Pd2PtSn4 [C2/m] by SG4 => theoretical energy gap 0.00 eV
Li2Sr2AsP [Pmc21] by B3LYP => theoretical energy gap 2.30 eV
NbCoB2 [Pnma] by HSE06 => theoretical energy gap 0.00 eV
cubic Mn₂As(1 1 0) [F4̄3m, No. 216], film 3.9 angstroms in thickness by HISS => theoretical energy gap 0.00 eV
tetragonal YSc₄N₅(1 0 0) [I4/m, No. 87], film 10.8 angstroms in thickness by HSE06 => theoretical energy gap 1.32 eV
tetragonal Li₃UO₄(1 0 0) [I4/mmm, No. 139], film 4.4 angstroms in thickness by HSE06 => theoretical energy gap 3.06 eV
monoclinic In₅Sn₆(1 1 0) [C2/m, No. 12], film 5.4 angstroms in thickness by PBEsol => theoretical energy gap 0.00 eV
NbTi2SiC4 [P3m1], (11-20) surface, 8.1 Å film by HSE06 => theoretical energy gap 0.00 eV
BaCu2In [R-3m], (11-20) surface, 6.7 Å film by HSE06 => theoretical energy gap 0.00 eV
tetragonal WNi₃Zn₂ [P4/mmm, No. 123] by HSE12s => theoretical energy gap 0.00 eV
Mg₂Lu Laves phase(101̄0), film 15.4 angstroms in thickness by HSE06 => theoretical energy gap 0.00 eV
tetragonal Au₂Cu [I4/mmm, No. 139] by r²SCAN+rVV10 => theoretical energy gap 0.00 eV
tetragonal MgIrGe [P4/nmm, No. 129] by HSE06 => theoretical energy gap 0.00 eV
rhombohedral ScHI₂ [R3m, No. 160] by HISS+SOC => theoretical energy gap 2.98 eV
hexagonal Mg₆RhBi₂(101̄0) [P6̄2m, No. 189], film 7.0 angstroms in thickness by HSE03 => theoretical energy gap 0.00 eV
α-ZrNCl, atomically thin sheet, 2-layer slab by rVV10 => theoretical energy gap 1.89 eV [measured: bulk ZrNCl (R-3m): band gap = 3.0 eV]
Bi5Sb7, (010) film, about 13 Å thick ({11-20} on the underlying hexagonal axes), with P for the outermost Sb by BEEF-vdW => theoretical energy gap 0.30 eV
tetragonal NbPdGa(1 1 0) [I4mm, No. 107], film 8.2 angstroms in thickness by HISS => theoretical energy gap 0.00 eV
Ba₂MgF₆, (100) thin film, thickness: approx. 8 Å, indexing: ordered cell, substitution: Br for outermost F by r2SCAN => theoretical energy gap 5.08 eV
rhombohedral Ir₄Bi₃AsS₄ [R3, No. 146] by HSE06 => theoretical energy gap 1.46 eV
orthorhombic ScTaO₄(1 0 0) [Pmn2₁, No. 31], film 5.9 angstroms in thickness by HISS+SOC => theoretical energy gap 6.50 eV
rhombohedral CoNiCu₃(112̄0) [R3m, No. 160], film 6.2 angstroms in thickness by r²SCAN+rVV10 => theoretical energy gap 0.00 eV
trigonal CaAu₂AgAl₂(112̄0) [P3̄m1, No. 164], film 11.1 angstroms in thickness by HSE06 => theoretical energy gap 0.00 eV
monoclinic Pb₂Mg₂As₂O₈ClF [C2, No. 5] by HSE03 => theoretical energy gap 4.23 eV
Pb4STe2Se [I4/mmm] by HSE06 => theoretical energy gap 0.73 eV
Nb2CuSi2 [Immm], (100) surface, 3.7 Å film by r²SCAN+SOC => theoretical energy gap 0.00 eV
FeCo₄Pt, (101̄0) thin film, approximately 10 Å thick, with Ni on the outermost Co sites by HSE06 => theoretical energy gap 0.00 eV
tetragonal La₅CS₄(1 1 0) [I4/m, No. 87], film 19.3 angstroms in thickness by HSE06 => theoretical energy gap 0.00 eV
MnCoSn₄, (100) thin film, film thickness ~10 Å by PBEsol+DMFT => theoretical energy gap 0.00 eV
tetragonal PbFAt [P4/nmm, No. 129] by MGGAC => theoretical energy gap 2.10 eV
YSi2, (10-11) film, about 8 Å thick, with Ge for the outermost Si by HISS => theoretical energy gap 0.00 eV
monoclinic InGaS₂(1 0 0) [P2₁/m, No. 11], film 12.7 angstroms in thickness by HSE06 => theoretical energy gap 1.66 eV